Relaxed structures from a DFT study of Cr on C's site in C (Fd-3m)

They can include metastable forms and reference structures, such as a clean host or a free molecule. Learned potentials proposed many of the starting structures, and made any amorphous part.

A periodic cell (C127Cr, charge -1, net moment 3 μB), relaxed in HSE06:
128
Lattice="7.1195 -7.1195 0 7.1195 0 7.1195 0 -7.1195 7.1195" pbc="T T T"
C 4.882 -3.991 1.325
C 3.136 -2.25 1.331
C 6.559 -5.676 1.444
C 1.473 -0.642 1.533
C 5.765 -6.662 2.245
C 4.003 -4.895 2.222
C 2.224 -3.125 2.229
C 7.579 -8.504 2.273
C 6.676 -7.569 3.121
C 4.882 -5.793 3.127
C 8.452 -5.791 3.119
C 3.117 -4.009 3.109
C 6.679 -3.989 3.128
C 1.325 -2.258 3.146
C 4.898 -2.225 3.112
C 3.137 -0.444 3.139
C 7.567 -10.235 4.002
C 5.781 -8.454 4.007
C 9.344 -8.461 4.013
C 4.006 -6.671 3.998
C 7.561 -6.678 4.007
C 2.225 -4.889 3.992
C 5.782 -4.894 4.006
C 4.004 -3.115 4.003
C 6.673 -9.345 4.893
C 4.891 -7.565 4.894
C 8.454 -7.566 4.897
C 3.137 -5.786 4.866
C 6.673 -5.786 4.895
C 10.235 -5.785 4.894
C 1.325 -3.972 4.859
C 4.898 -4.006 4.893
C 8.454 -4.006 4.894
C 3.117 -2.221 4.896
C 6.68 -2.241 4.877
C 4.882 -0.437 4.878
C 7.579 -11.965 5.732
C 2.246 -6.645 5.742
C 5.781 -10.231 5.783
C 9.344 -10.224 5.776
C 3.996 -8.451 5.786
C 7.561 -8.454 5.784
C 11.123 -8.454 5.783
C 5.78 -6.675 5.784
C 9.343 -6.675 5.784
C 4.009 -4.891 5.778
C 7.562 -4.897 5.784
C 5.782 -3.119 5.782
C 1.473 -5.587 6.472
C 6.559 -0.555 6.562
C 6.676 -11.117 6.668
C 4.891 -9.343 6.672
C 8.454 -9.341 6.671
C 3.107 -7.559 6.678
C 6.672 -7.565 6.673
C 10.235 -7.564 6.673
C 4.893 -5.784 6.672
C 8.454 -5.785 6.673
C 12.016 -5.787 6.674
C 3.137 -3.98 6.674
C 6.673 -4.007 6.673
C 10.235 -4.006 6.673
C 4.882 -2.239 6.68
C 8.452 -2.231 6.678
C 9.365 -11.976 7.533
C 12.885 -8.475 7.55
Cr 7.693 -13.794 7.562
C 5.766 -11.994 7.575
C 4.006 -10.239 7.567
C 7.561 -10.231 7.559
C 11.125 -10.23 7.558
C 2.246 -8.493 7.592
C 5.78 -8.454 7.562
C 9.343 -8.453 7.562
C 3.998 -6.675 7.562
C 7.561 -6.675 7.562
C 11.125 -6.675 7.562
C 5.78 -4.896 7.562
C 9.343 -4.897 7.563
C 7.561 -3.119 7.565
C 8.452 -11.118 8.446
C 3.107 -5.791 8.446
C 6.673 -9.342 8.451
C 10.235 -9.343 8.451
C 4.893 -7.565 8.453
C 8.454 -7.564 8.451
C 12.016 -7.563 8.451
C 6.672 -5.785 8.452
C 10.235 -5.786 8.451
C 4.891 -4.007 8.452
C 8.454 -4.009 8.453
C 6.676 -2.232 8.457
C 11.115 -12.018 9.339
C 5.782 -10.231 9.343
C 9.34 -10.233 9.339
C 12.9 -10.238 9.341
C 4.009 -8.459 9.346
C 7.562 -8.453 9.341
C 11.123 -8.453 9.34
C 5.781 -6.674 9.341
C 9.343 -6.675 9.34
C 7.561 -4.896 9.341
C 9.366 -13.824 9.382
C 7.549 -11.994 9.363
C 10.229 -11.126 10.231
C 8.454 -9.344 10.231
C 12.013 -9.345 10.232
C 6.673 -7.564 10.229
C 10.235 -7.564 10.23
C 4.891 -5.785 10.23
C 8.455 -5.784 10.227
C 6.673 -4.005 10.231
C 11.125 -13.799 11.127
C 9.339 -12.017 11.124
C 12.9 -12.015 11.117
C 7.561 -10.235 11.122
C 11.119 -10.234 11.122
C 5.782 -8.455 11.118
C 9.34 -8.452 11.12
C 7.561 -6.672 11.117
C 12.013 -11.124 12.011
C 10.23 -9.343 12.013
C 8.452 -7.559 12.005
C 6.676 -5.781 12.003
C 12.884 -13.808 12.88
C 11.123 -12.016 12.904
C 9.34 -10.236 12.905
C 7.549 -8.475 12.881

A periodic cell (C127Cr, charge -1, net moment 1 μB), relaxed in HSE06 with forces of up to 0.11 eV/Å left:
128
Lattice="7.1195 -7.1195 0 7.1195 0 7.1195 0 -7.1195 7.1195" pbc="T T T"
C 4.876 -3.982 1.327
C 3.136 -2.247 1.328
C 6.546 -5.648 1.459
C 1.464 -0.583 1.465
C 5.763 -6.66 2.243
C 4 -4.893 2.224
C 2.226 -3.122 2.226
C 7.585 -8.492 2.253
C 6.68 -7.565 3.113
C 4.88 -5.792 3.128
C 8.452 -5.787 3.111
C 3.115 -4.007 3.112
C 6.68 -3.984 3.131
C 1.329 -2.247 3.132
C 4.897 -2.221 3.111
C 3.134 -0.44 3.13
C 7.568 -10.235 4.002
C 5.786 -8.453 4.002
C 9.346 -8.458 4.006
C 4.005 -6.671 4.001
C 7.564 -6.675 4
C 2.226 -4.892 3.999
C 5.782 -4.894 4.007
C 4.006 -3.115 4.003
C 6.675 -9.343 4.891
C 4.895 -7.565 4.892
C 8.456 -7.565 4.892
C 3.134 -5.79 4.875
C 6.676 -5.786 4.892
C 10.235 -5.785 4.892
C 1.329 -3.983 4.873
C 4.897 -4.009 4.894
C 8.455 -4.006 4.892
C 3.115 -2.223 4.893
C 6.68 -2.246 4.874
C 4.88 -0.439 4.877
C 7.585 -11.977 5.751
C 5.785 -10.231 5.783
C 9.346 -10.227 5.779
C 4.003 -8.453 5.784
C 7.564 -8.453 5.782
C 11.119 -8.457 5.781
C 2.247 -6.656 5.759
C 5.784 -6.675 5.782
C 9.344 -6.675 5.782
C 4.008 -4.894 5.781
C 7.564 -4.897 5.782
C 5.782 -3.124 5.78
C 1.464 -5.647 6.539
C 6.546 -0.582 6.546
C 6.677 -11.116 6.673
C 4.894 -9.343 6.672
C 8.456 -9.341 6.672
C 3.115 -7.564 6.675
C 6.675 -7.564 6.672
C 10.235 -7.564 6.672
C 4.896 -5.786 6.673
C 8.456 -5.786 6.672
C 12.015 -5.785 6.677
C 3.136 -3.983 6.677
C 6.676 -4.009 6.672
C 10.236 -4.006 6.673
C 4.876 -2.248 6.678
C 8.455 -2.232 6.675
C 9.373 -11.98 7.541
C 12.874 -8.49 7.544
Cr 7.563 -13.794 7.562
C 5.755 -11.979 7.58
C 4.004 -10.235 7.567
C 7.564 -10.23 7.562
C 11.124 -10.234 7.558
C 2.254 -8.489 7.583
C 5.783 -8.453 7.562
C 9.344 -8.453 7.562
C 4.002 -6.675 7.562
C 7.563 -6.675 7.562
C 11.125 -6.675 7.562
C 5.783 -4.896 7.563
C 9.344 -4.897 7.562
C 7.564 -3.12 7.562
C 8.456 -11.118 8.45
C 12.015 -7.565 8.447
C 3.116 -5.785 8.449
C 6.676 -9.34 8.452
C 10.235 -9.344 8.452
C 4.897 -7.563 8.452
C 8.456 -7.564 8.452
C 6.675 -5.785 8.453
C 10.235 -5.785 8.452
C 4.894 -4.006 8.453
C 8.456 -4.009 8.453
C 6.677 -2.234 8.451
C 11.122 -12.016 9.341
C 5.782 -10.226 9.344
C 9.342 -10.232 9.341
C 12.904 -10.238 9.341
C 4.008 -8.456 9.343
C 7.564 -8.453 9.342
C 11.123 -8.452 9.339
C 5.784 -6.674 9.343
C 9.344 -6.675 9.342
C 7.564 -4.897 9.343
C 9.367 -13.813 9.365
C 7.548 -11.982 9.368
C 10.234 -11.125 10.231
C 8.455 -9.343 10.233
C 12.016 -9.343 10.23
C 6.676 -7.563 10.232
C 10.235 -7.565 10.232
C 4.894 -5.785 10.233
C 8.456 -5.785 10.232
C 6.675 -4.006 10.233
C 11.124 -13.798 11.124
C 9.341 -12.017 11.122
C 12.905 -12.017 11.122
C 7.56 -10.235 11.122
C 11.124 -10.235 11.122
C 5.783 -8.456 11.118
C 9.341 -8.453 11.122
C 7.564 -6.675 11.124
C 12.016 -11.126 12.014
C 10.234 -9.344 12.013
C 8.452 -7.563 12.013
C 6.68 -5.785 12.012
C 12.882 -13.81 12.881
C 11.123 -12.017 12.905
C 9.342 -10.237 12.904
C 7.548 -8.487 12.876

A periodic cell (C127Cr, charge +1, net moment 1 μB), relaxed in DD-RSH-CAM:
128
Lattice="7.1195 -7.1195 0 7.1195 0 7.1195 0 -7.1195 7.1195" pbc="T T T"
C 4.871 -3.982 1.335
C 3.136 -2.241 1.332
C 1.485 -0.548 1.433
C 6.528 -5.636 1.48
C 7.568 -8.469 2.237
C 3.994 -4.892 2.226
C 2.226 -3.118 2.223
C 5.746 -6.666 2.257
C 6.676 -7.56 3.12
C 4.871 -5.783 3.135
C 8.458 -5.787 3.121
C 3.113 -4.004 3.113
C 6.672 -3.985 3.132
C 1.338 -2.235 3.123
C 4.896 -2.224 3.111
C 3.136 -0.445 3.128
C 7.564 -10.235 4.002
C 5.785 -8.455 4.004
C 9.345 -8.455 4.005
C 4.003 -6.676 4.005
C 7.565 -6.674 4.006
C 2.226 -4.895 3.999
C 5.781 -4.893 4.01
C 4.003 -3.115 4.003
C 6.678 -9.344 4.893
C 4.9 -7.564 4.893
C 8.456 -7.565 4.894
C 3.136 -5.785 4.877
C 6.677 -5.784 4.895
C 10.234 -5.785 4.893
C 1.338 -3.995 4.882
C 4.896 -4.006 4.893
C 8.457 -4.006 4.893
C 3.113 -2.226 4.891
C 6.673 -2.245 4.873
C 4.871 -0.447 4.87
C 7.568 -12 5.768
C 5.785 -10.233 5.782
C 9.345 -10.231 5.782
C 4.013 -8.457 5.78
C 7.564 -8.454 5.782
C 11.113 -8.458 5.779
C 2.262 -6.673 5.756
C 5.788 -6.675 5.783
C 9.341 -6.674 5.782
C 4.012 -4.894 5.781
C 7.565 -4.895 5.783
C 5.781 -3.123 5.78
C 6.528 -0.595 6.525
C 1.485 -5.682 6.572
C 6.676 -11.116 6.676
C 4.9 -9.344 6.672
C 8.456 -9.343 6.672
C 3.136 -7.567 6.669
C 6.678 -7.565 6.672
C 10.229 -7.566 6.671
C 4.903 -5.784 6.672
C 8.455 -5.785 6.672
C 12 -5.786 6.673
C 3.136 -3.989 6.673
C 6.677 -4.008 6.671
C 10.234 -4.006 6.673
C 4.871 -2.248 6.67
C 8.459 -2.234 6.673
Cr 7.496 -13.794 7.562
C 5.747 -11.979 7.57
C 9.381 -11.988 7.562
C 4.003 -10.233 7.561
C 7.565 -10.231 7.563
C 11.123 -10.237 7.563
C 2.262 -8.481 7.563
C 5.788 -8.454 7.562
C 9.341 -8.454 7.562
C 12.866 -8.49 7.554
C 4.016 -6.675 7.562
C 7.565 -6.675 7.562
C 11.114 -6.675 7.562
C 5.788 -4.895 7.563
C 9.341 -4.895 7.562
C 7.565 -3.119 7.561
C 6.676 -2.233 8.448
C 8.459 -11.115 8.451
C 6.677 -9.342 8.453
C 10.234 -9.344 8.452
C 4.903 -7.565 8.453
C 8.455 -7.565 8.452
C 12 -7.563 8.451
C 3.136 -5.782 8.455
C 6.678 -5.785 8.452
C 10.229 -5.784 8.453
C 4.9 -4.006 8.452
C 8.456 -4.007 8.453
C 11.132 -12.012 9.344
C 5.781 -10.227 9.344
C 9.346 -10.232 9.343
C 12.905 -10.236 9.342
C 4.012 -8.455 9.343
C 7.565 -8.454 9.342
C 11.12 -8.456 9.343
C 5.788 -6.674 9.342
C 9.341 -6.675 9.342
C 7.564 -4.895 9.342
C 9.382 -13.796 9.368
C 7.565 -11.986 9.37
C 10.238 -11.124 10.232
C 8.457 -9.344 10.231
C 12.017 -9.344 10.231
C 6.677 -7.566 10.23
C 10.234 -7.564 10.231
C 4.9 -5.785 10.232
C 8.456 -5.785 10.23
C 6.678 -4.005 10.232
C 11.122 -13.793 11.12
C 9.346 -12.014 11.124
C 12.905 -12.014 11.121
C 7.566 -10.235 11.122
C 11.125 -10.234 11.122
C 5.781 -8.456 11.115
C 9.346 -8.456 11.12
C 7.565 -6.676 11.118
C 12.017 -11.125 12.012
C 10.238 -9.345 12.012
C 8.459 -7.563 12.003
C 6.676 -5.79 12.005
C 12.866 -13.803 12.867
C 11.12 -12.013 12.901
C 9.346 -10.237 12.901
C 7.565 -8.483 12.874

A periodic cell (C127Cr, net moment 2 μB), relaxed in DD-RSH-CAM:
128
Lattice="7.1195 -7.1195 0 7.1195 0 7.1195 0 -7.1195 7.1195" pbc="T T T"
C 4.875 -3.984 1.33
C 3.134 -2.243 1.33
C 6.537 -5.641 1.476
C 1.469 -0.573 1.459
C 3.998 -4.893 2.225
C 2.226 -3.121 2.225
C 7.581 -8.484 2.253
C 5.754 -6.662 2.255
C 6.679 -7.563 3.121
C 4.875 -5.788 3.134
C 8.456 -5.787 3.119
C 3.115 -4.006 3.112
C 6.677 -3.984 3.133
C 1.333 -2.244 3.131
C 4.896 -2.223 3.111
C 3.135 -0.443 3.13
C 7.567 -10.235 4.002
C 5.785 -8.454 4.004
C 9.345 -8.456 4.008
C 4.003 -6.673 4.003
C 7.565 -6.674 4.007
C 2.226 -4.893 3.997
C 5.782 -4.893 4.009
C 4.004 -3.115 4.003
C 6.677 -9.344 4.893
C 4.897 -7.565 4.893
C 8.456 -7.565 4.895
C 3.135 -5.787 4.874
C 6.675 -5.785 4.896
C 10.235 -5.785 4.893
C 1.333 -3.986 4.874
C 4.896 -4.007 4.894
C 8.456 -4.006 4.893
C 3.115 -2.224 4.893
C 6.677 -2.246 4.872
C 4.875 -0.442 4.871
C 7.581 -11.985 5.752
C 5.785 -10.233 5.783
C 9.346 -10.229 5.78
C 4.007 -8.454 5.783
C 7.564 -8.454 5.784
C 11.117 -8.457 5.78
C 2.254 -6.661 5.754
C 5.785 -6.675 5.784
C 9.343 -6.674 5.783
C 4.01 -4.893 5.781
C 7.565 -4.896 5.783
C 5.781 -3.123 5.78
C 1.469 -5.657 6.545
C 6.537 -0.59 6.529
C 6.679 -11.117 6.673
C 4.897 -9.344 6.672
C 8.456 -9.342 6.672
C 3.124 -7.564 6.673
C 6.676 -7.565 6.673
C 10.233 -7.565 6.672
C 4.899 -5.785 6.672
C 8.456 -5.785 6.673
C 12.009 -5.787 6.674
C 3.135 -3.987 6.675
C 6.676 -4.008 6.672
C 10.236 -4.006 6.673
C 4.875 -2.246 6.675
C 8.455 -2.232 6.674
C 9.373 -11.987 7.55
Cr 7.532 -13.794 7.562
C 5.754 -11.982 7.574
C 4.004 -10.234 7.564
C 7.564 -10.23 7.563
C 11.123 -10.235 7.56
C 2.254 -8.482 7.575
C 5.785 -8.454 7.562
C 9.343 -8.454 7.562
C 12.873 -8.487 7.55
C 4.008 -6.675 7.562
C 7.564 -6.675 7.562
C 11.12 -6.675 7.562
C 5.785 -4.896 7.562
C 9.343 -4.896 7.562
C 7.564 -3.12 7.562
C 8.455 -11.117 8.45
C 6.676 -9.341 8.453
C 10.235 -9.344 8.452
C 4.899 -7.564 8.452
C 8.456 -7.565 8.452
C 12.009 -7.562 8.45
C 3.124 -5.786 8.451
C 6.676 -5.785 8.452
C 10.233 -5.785 8.453
C 4.897 -4.006 8.452
C 8.457 -4.008 8.453
C 6.679 -2.233 8.451
C 11.126 -12.015 9.342
C 5.781 -10.227 9.344
C 9.344 -10.233 9.342
C 12.904 -10.236 9.341
C 4.01 -8.456 9.343
C 7.565 -8.454 9.341
C 11.123 -8.454 9.341
C 5.786 -6.674 9.341
C 9.343 -6.675 9.341
C 7.564 -4.896 9.341
C 9.374 -13.808 9.37
C 7.555 -11.984 9.372
C 10.235 -11.125 10.232
C 8.456 -9.344 10.231
C 12.017 -9.344 10.232
C 6.676 -7.565 10.229
C 10.236 -7.564 10.231
C 4.897 -5.785 10.231
C 8.457 -5.785 10.229
C 6.677 -4.005 10.231
C 11.123 -13.796 11.121
C 9.344 -12.015 11.124
C 12.904 -12.015 11.12
C 7.563 -10.235 11.122
C 11.124 -10.234 11.122
C 5.782 -8.456 11.115
C 9.344 -8.454 11.12
C 7.565 -6.675 11.118
C 12.017 -11.125 12.012
C 10.236 -9.344 12.012
C 8.456 -7.563 12.005
C 6.679 -5.786 12.004
C 12.873 -13.808 12.869
C 11.123 -12.015 12.902
C 9.344 -10.236 12.902
C 7.555 -8.485 12.871

A periodic cell (C127Cr, charge -1, net moment 1 μB), relaxed in DD-RSH-CAM with forces of up to 0.14 eV/Å left:
128
Lattice="7.1195 -7.1195 0 7.1195 0 7.1195 0 -7.1195 7.1195" pbc="T T T"
C 4.873 -3.984 1.327
C 3.138 -2.243 1.327
C 6.534 -5.646 1.469
C 1.475 -0.572 1.46
C 7.584 -8.479 2.245
C 3.996 -4.892 2.225
C 2.226 -3.119 2.224
C 5.75 -6.657 2.251
C 6.678 -7.562 3.112
C 4.874 -5.792 3.131
C 8.455 -5.789 3.113
C 3.113 -4.006 3.112
C 6.681 -3.987 3.13
C 1.33 -2.242 3.128
C 4.899 -2.224 3.112
C 3.137 -0.439 3.13
C 7.569 -10.234 4.003
C 5.786 -8.453 4.002
C 9.345 -8.456 4.006
C 4.004 -6.67 4.003
C 7.564 -6.675 4
C 2.226 -4.894 3.999
C 5.782 -4.894 4.006
C 4.004 -3.115 4.002
C 6.677 -9.344 4.891
C 4.898 -7.564 4.891
C 8.455 -7.564 4.892
C 3.137 -5.791 4.875
C 6.677 -5.785 4.892
C 10.234 -5.786 4.891
C 1.33 -3.989 4.877
C 4.899 -4.006 4.893
C 8.455 -4.006 4.892
C 3.113 -2.224 4.893
C 6.681 -2.243 4.875
C 4.874 -0.439 4.873
C 7.584 -11.99 5.761
C 5.786 -10.233 5.784
C 9.345 -10.231 5.78
C 4.008 -8.453 5.783
C 7.564 -8.454 5.782
C 11.115 -8.458 5.779
C 2.258 -6.656 5.756
C 5.786 -6.674 5.782
C 9.343 -6.675 5.782
C 4.012 -4.892 5.779
C 7.564 -4.895 5.783
C 5.781 -3.12 5.781
C 1.476 -5.658 6.545
C 6.534 -0.584 6.536
C 6.677 -11.122 6.676
C 4.897 -9.345 6.673
C 8.456 -9.344 6.672
C 3.125 -7.564 6.674
C 6.677 -7.564 6.671
C 10.232 -7.566 6.672
C 4.9 -5.784 6.672
C 8.455 -5.785 6.671
C 12.007 -5.786 6.674
C 3.137 -3.987 6.677
C 6.676 -4.006 6.672
C 10.235 -4.004 6.673
C 4.872 -2.246 6.678
C 8.457 -2.227 6.676
C 9.378 -11.985 7.543
C 12.868 -8.488 7.543
Cr 7.543 -13.794 7.562
C 5.748 -11.981 7.581
C 4.003 -10.234 7.567
C 7.564 -10.235 7.562
C 11.123 -10.236 7.557
C 2.259 -8.484 7.582
C 5.787 -8.455 7.562
C 9.342 -8.455 7.563
C 4.01 -6.675 7.562
C 7.564 -6.675 7.562
C 11.119 -6.675 7.562
C 5.786 -4.895 7.563
C 9.342 -4.895 7.562
C 7.564 -3.115 7.562
C 8.457 -11.122 8.448
C 12.007 -7.564 8.45
C 6.677 -2.228 8.448
C 6.676 -9.344 8.453
C 10.235 -9.346 8.451
C 4.9 -7.566 8.452
C 8.455 -7.565 8.453
C 3.125 -5.786 8.45
C 6.676 -5.785 8.453
C 10.232 -5.784 8.453
C 4.897 -4.004 8.452
C 8.456 -4.006 8.452
C 11.128 -12.016 9.341
C 5.782 -10.23 9.344
C 9.343 -10.234 9.341
C 12.906 -10.236 9.341
C 4.012 -8.457 9.345
C 7.564 -8.454 9.342
C 11.12 -8.453 9.341
C 5.785 -6.675 9.342
C 9.342 -6.675 9.342
C 7.564 -4.895 9.342
C 9.377 -13.813 9.369
C 7.551 -11.991 9.363
C 10.236 -11.125 10.23
C 8.455 -9.344 10.232
C 12.017 -9.344 10.23
C 6.677 -7.565 10.232
C 10.234 -7.564 10.233
C 4.898 -5.785 10.233
C 8.455 -5.785 10.232
C 6.677 -4.005 10.233
C 11.123 -13.799 11.121
C 9.343 -12.016 11.121
C 12.906 -12.016 11.123
C 7.561 -10.235 11.122
C 11.124 -10.234 11.122
C 5.781 -8.455 11.118
C 9.342 -8.454 11.123
C 7.564 -6.675 11.124
C 12.016 -11.125 12.014
C 10.236 -9.344 12.014
C 8.456 -7.561 12.012
C 6.678 -5.788 12.012
C 12.869 -13.812 12.873
C 11.12 -12.016 12.903
C 9.342 -10.236 12.903
C 7.551 -8.478 12.88

A periodic cell (C127Cr, charge -2), relaxed in DD-RSH-CAM:
128
Lattice="7.1195 -7.1195 0 7.1195 0 7.1195 0 -7.1195 7.1195" pbc="T T T"
C 4.877 -3.985 1.323
C 3.136 -2.244 1.324
C 6.543 -5.656 1.463
C 1.47 -0.582 1.471
C 5.755 -6.653 2.249
C 4.001 -4.893 2.224
C 2.227 -3.12 2.224
C 7.589 -8.485 2.253
C 6.678 -7.563 3.111
C 4.876 -5.795 3.133
C 8.453 -5.789 3.112
C 3.115 -4.007 3.11
C 6.686 -3.986 3.132
C 1.327 -2.245 3.132
C 4.898 -2.223 3.111
C 3.135 -0.436 3.133
C 7.57 -10.234 4.003
C 5.787 -8.452 4.003
C 9.345 -8.457 4.008
C 4.004 -6.67 4.002
C 7.563 -6.675 3.999
C 2.227 -4.892 3.998
C 5.782 -4.893 4.006
C 4.005 -3.115 4.003
C 6.675 -9.345 4.893
C 4.896 -7.565 4.893
C 8.456 -7.564 4.893
C 3.136 -5.794 4.873
C 6.677 -5.784 4.892
C 10.236 -5.785 4.892
C 1.326 -3.985 4.872
C 4.898 -4.007 4.895
C 8.456 -4.005 4.892
C 3.115 -2.223 4.894
C 6.685 -2.244 4.873
C 4.877 -0.435 4.872
C 7.589 -11.984 5.752
C 5.786 -10.235 5.786
C 9.345 -10.23 5.779
C 4.003 -8.451 5.785
C 7.564 -8.455 5.782
C 11.12 -8.457 5.78
C 2.252 -6.651 5.753
C 5.785 -6.674 5.782
C 9.344 -6.675 5.783
C 4.008 -4.893 5.78
C 7.563 -4.895 5.783
C 5.782 -3.119 5.78
C 1.47 -5.648 6.534
C 6.543 -0.574 6.542
C 6.679 -11.126 6.674
C 4.895 -9.344 6.672
C 8.456 -9.345 6.673
C 3.114 -7.561 6.676
C 6.675 -7.565 6.672
C 10.236 -7.565 6.673
C 4.896 -5.785 6.672
C 8.456 -5.784 6.672
C 12.017 -5.788 6.675
C 3.135 -3.985 6.681
C 6.675 -4.004 6.673
C 10.235 -4.005 6.672
C 4.877 -2.245 6.682
C 8.453 -2.223 6.676
C 9.37 -11.986 7.538
C 12.876 -8.481 7.542
Cr 7.569 -13.794 7.562
C 5.756 -11.989 7.583
C 4.004 -10.235 7.568
C 7.563 -10.238 7.562
C 11.123 -10.235 7.557
C 2.25 -8.482 7.586
C 5.785 -8.455 7.563
C 9.343 -8.454 7.562
C 4.001 -6.674 7.562
C 7.564 -6.675 7.562
C 11.127 -6.674 7.562
C 5.784 -4.895 7.562
C 9.343 -4.895 7.563
C 7.564 -3.112 7.562
C 8.453 -11.126 8.448
C 12.016 -7.562 8.449
C 3.113 -5.788 8.449
C 6.679 -2.223 8.45
C 6.676 -9.346 8.452
C 10.236 -9.345 8.452
C 4.896 -7.565 8.451
C 8.456 -7.565 8.453
C 6.675 -5.785 8.452
C 10.235 -5.785 8.452
C 4.896 -4.005 8.453
C 8.455 -4.005 8.452
C 11.122 -12.018 9.338
C 5.782 -10.231 9.344
C 9.341 -10.235 9.339
C 12.907 -10.234 9.339
C 4.009 -8.456 9.345
C 7.563 -8.455 9.342
C 11.123 -8.452 9.339
C 5.783 -6.675 9.342
C 9.343 -6.674 9.342
C 7.564 -4.895 9.341
C 9.371 -13.819 9.372
C 7.544 -11.989 9.368
C 10.234 -11.126 10.23
C 8.456 -9.345 10.232
C 12.017 -9.343 10.23
C 6.676 -7.564 10.232
C 10.236 -7.565 10.232
C 4.895 -5.784 10.232
C 8.455 -5.785 10.232
C 6.676 -4.005 10.232
C 11.124 -13.8 11.122
C 9.341 -12.017 11.121
C 12.906 -12.017 11.122
C 7.559 -10.234 11.122
C 11.123 -10.234 11.122
C 5.782 -8.456 11.118
C 9.34 -8.452 11.122
C 7.564 -6.675 11.125
C 12.017 -11.126 12.013
C 10.233 -9.343 12.014
C 8.454 -7.561 12.013
C 6.679 -5.787 12.013
C 12.876 -13.815 12.874
C 11.123 -12.017 12.905
C 9.34 -10.234 12.905
C 7.544 -8.48 12.876

A periodic cell (C127Cr, charge +2), relaxed in DD-RSH-CAM:
128
Lattice="7.1195 -7.1195 0 7.1195 0 7.1195 0 -7.1195 7.1195" pbc="T T T"
C 6.679 -5.781 1.338
C 4.904 -4.012 1.331
C 3.134 -2.243 1.357
C 1.443 -0.551 1.559
C 5.797 -6.692 2.213
C 4.012 -4.901 2.218
C 2.225 -3.125 2.232
C 7.56 -8.489 2.278
C 6.674 -7.569 3.129
C 4.904 -5.788 3.107
C 8.46 -5.783 3.129
C 3.125 -4.009 3.11
C 6.678 -4.012 3.107
C 1.338 -2.249 3.142
C 4.9 -2.234 3.109
C 3.14 -0.45 3.141
C 7.562 -10.233 4.006
C 5.781 -8.456 4.01
C 9.346 -8.458 4.016
C 4.011 -6.677 3.998
C 7.565 -6.675 4.011
C 2.225 -4.887 3.994
C 5.79 -4.901 3.998
C 4.008 -3.118 4.001
C 6.674 -9.341 4.897
C 4.897 -7.563 4.896
C 8.456 -7.565 4.9
C 3.135 -5.762 4.875
C 6.677 -5.786 4.896
C 10.232 -5.783 4.898
C 1.338 -3.977 4.869
C 4.9 -4.01 4.885
C 8.454 -4.006 4.896
C 3.116 -2.226 4.893
C 6.653 -2.247 4.872
C 4.867 -0.45 4.867
C 7.56 -11.96 5.749
C 5.781 -10.229 5.783
C 9.346 -10.223 5.78
C 4.008 -8.457 5.782
C 7.563 -8.452 5.787
C 11.111 -8.458 5.781
C 2.249 -6.669 5.759
C 5.786 -6.675 5.785
C 9.341 -6.673 5.787
C 4.015 -4.888 5.782
C 7.564 -4.897 5.785
C 5.777 -3.127 5.782
C 1.445 -5.559 6.568
C 6.446 -0.567 6.553
C 6.675 -11.109 6.67
C 4.897 -9.343 6.676
C 8.456 -9.339 6.674
C 3.139 -7.559 6.679
C 6.676 -7.563 6.675
C 10.23 -7.565 6.674
C 4.902 -5.782 6.673
C 8.455 -5.785 6.676
C 12.003 -5.783 6.67
C 3.14 -3.978 6.668
C 6.674 -4.011 6.673
C 10.234 -4.006 6.676
C 4.867 -2.252 6.668
C 8.451 -2.251 6.68
Cr 0.765 -7.006 7.229
C 5.798 -12.026 7.546
C 9.379 -11.962 7.573
C 4.01 -10.24 7.561
C 7.565 -10.227 7.563
C 11.121 -10.233 7.569
C 2.248 -8.478 7.569
C 5.786 -8.454 7.564
C 9.341 -8.452 7.565
C 12.852 -8.492 7.573
C 4.014 -6.67 7.569
C 7.564 -6.674 7.564
C 11.118 -6.676 7.563
C 5.784 -4.895 7.566
C 9.344 -4.897 7.564
C 7.559 -3.126 7.569
C 8.46 -11.11 8.456
C 6.677 -9.343 8.453
C 10.232 -9.341 8.456
C 4.902 -7.566 8.456
C 8.455 -7.563 8.454
C 12.002 -7.568 8.456
C 3.127 -5.783 8.456
C 6.676 -5.785 8.453
C 10.235 -5.786 8.453
C 4.896 -4.005 8.455
C 8.457 -4.011 8.457
C 6.675 -2.236 8.457
C 7.581 -12.026 9.332
C 11.126 -12.011 9.348
C 5.79 -10.241 9.337
C 9.344 -10.229 9.348
C 12.9 -10.237 9.348
C 7.564 -8.454 9.342
C 11.118 -8.455 9.348
C 5.784 -6.672 9.343
C 9.344 -6.674 9.342
C 7.562 -4.895 9.343
C 9.378 -13.787 9.396
C 4.014 -8.456 9.351
C 10.234 -11.122 10.236
C 8.454 -9.343 10.233
C 12.013 -9.343 10.236
C 6.674 -7.565 10.227
C 10.234 -7.562 10.233
C 4.896 -5.784 10.234
C 8.457 -5.782 10.227
C 6.676 -4.005 10.234
C 11.121 -13.79 11.125
C 9.344 -12.01 11.129
C 12.9 -12.01 11.121
C 7.566 -10.241 11.117
C 11.123 -10.234 11.124
C 5.777 -8.456 11.112
C 9.346 -8.457 11.119
C 7.559 -6.669 11.112
C 12.013 -11.122 12.015
C 10.235 -9.344 12.015
C 8.451 -7.558 11.988
C 6.675 -5.782 12.002
C 12.851 -13.787 12.867
C 11.119 -12.011 12.903
C 9.346 -10.239 12.901
C 7.558 -8.48 12.879
